Simulation summary

compound, space group, case, measured, theory, remark, result
Cs1 K1 S1, Pnma, -, -, DFT-PBEsol, without LO-TO splitting, highest optical phonon frequency at Γ 188 cm-1
Co4 Ti1 Zr3, Pmmm, -, -, PET-OMat-S (machine-learned potential), -, heat of formation -0.3 eV/atom
In2 Mg3 Pt2, R3̄m, -, -, BEEF-vdW, -, atomic volume 20 Å³ per atom
O2 S2 Sr2 Zr1, I4/mmm, -, -, DFT-PBEsol, -, 193 nm refractive index 2.361; imaginary part of the refractive index at 193 nm 1.844; long-wavelength index of refraction (isotropic average) 2.370; birefringence (ne − no) 0.105
In1 Mg1 Ni1 Pd1, F4̄3m, -, -, rSCAN, -, density of electronic states g(E) within roughly 0.2 eV on either side of the Fermi level 0.474 states/eV per atom; average Fermi velocity 7.435 10⁵ m/s
Mn3FePd4, P2/m, -1% biaxial strain in the (001) plane, -, DFT-PBEsol, -, density of electronic states g(E) within roughly 0.2 eV on either side of the Fermi level 0.701 states/eV per atom; spin polarisation of the electronic states near the Fermi level -55.86 %; maximum spin magnetic moment on a single atom 3.791 Bohr magnetons; ΔE vs. the undeformed cell 3.075 meV/atom; mean biaxial stress (tension positive) -3.355 GPa
Mg2 O4 Pt1, Cmmm, -, -, DFT-HSE06, -, computed energy gap 3.7 eV
C3 Ge2 Pb1 Si4, Imm2, -, -, r2SCAN+rVV10, -, atomic volume 16 Å³ per atom
Lu5 Ti1 Zn6, Immm, -, -, DFT-r2SCAN, -, atomic volume 20 Å³ per atom
Ag2 La1 Y3, P4/mmm, +1.2% uniaxial strain along [110], -, DFT-HSE06, -, atomic volume 28 Å³ per atom
Ga1 Pd1 Pt1 Zn1, P4mm, on the lattice of PtPdAgGa, -, r2SCAN+SOC, -, density of electronic states g(E) within roughly 0.2 eV on either side of the Fermi level 0.292 states/eV per atom; average Fermi velocity 8.043 10⁵ m/s
Cu1 F6 In1 Li2, R3, -, -, DFT-r2SCAN, -, density ρ 4.583 g/cc; mean nearest-neighbour distance 1.971 angstrom; lattice parameter a 5.254 angstrom; unit cell dimension c 13.93 angstrom; average of the 6 shortest interatomic distances from the Cu site 2.256 angstrom
Al2 Au1 Ge1 Sr1, I4mm, at 1.5 GPa, -, LDA (VWN), -, density of electronic states g(E) within roughly 0.2 eV on either side of the Fermi level 0.255 states/eV per atom
Cl3 Mo1, Pm3̄m, -, Cl3 Mo1 (phase not stated): density 3.714 g/cm³ (298 K), DFT-r2SCAN, -, lattice parameter a 4.775 angstrom; density ρ 3.086 g/cc; mean nearest-neighbour distance 2.387 angstrom
Al1 Mn1, P4/mmm, "-2.25% uniaxial strain along [001], other dimensions held", -, PBEsol+DMFT, -, largest persistent d-electron local moment in the paramagnet 2.163 Bohr magnetons; largest instantaneous d-shell magnetic moment 2.690 Bohr magnetons
A15 V3Ge, Pm-3n, +0.5% uniaxial strain along [110], unstrained V3Ge (Pm-3n): volume 13.48 Å³/atom (diffraction), PET-OMAD-S (machine-learned potential), -, atomic volume 13 Å³ per atom
Sc2 Te3, R3̄c, -, -, MACE-MPA-0 (machine-learned potential), -, lowest Γ-point phonon frequency excluding acoustic modes (imaginary reported as negative) 51.78 cm-1
Hf1 N6 Y5, C2/m, at 15 GPa, -, HSE12s, -, atomic volume 13 Å³ per atom
Cd1 Na6 Sn2, C2/m, -3% biaxial strain in the (100) plane, -, PBEsol+D3, -, density of electronic states g(E) within roughly 0.2 eV on either side of the Fermi level 0.170 states/eV per atom
Ni3 Pt1 S6, R3, -, -, DFT-r2SCAN, -, density of electronic states g(E) within roughly 0.4 eV on either side of the Fermi level 0.564 states/eV per atom
Ca4 Cl1 P1 Se2, I4/mmm, -, -, MACE-MPA-0 (machine-learned potential), -, lowest Γ-point phonon frequency excluding acoustic modes (imaginary reported as negative) 87.84 cm-1
Au1 H2 K1 S2, Pm, -, -, DFT-r2SCAN, -, density ρ 4.205 g/cc; mean nearest-neighbour distance 1.779 angstrom; lattice parameter a 4.208 angstrom; b lattice parameter 4.490 angstrom; unit cell dimension c 6.496 angstrom; β (conventional cell) 103.5 °
Al6 As1 N4 P1, P3m1, -, -, DFT-HSE06, -, computed energy gap 0.0 eV
Al1 In1 Mn2, P4/mmm, -, -, DFT-PBEsol, -, lowest Γ-point phonon frequency excluding acoustic modes (imaginary reported as negative) -82.40 cm-1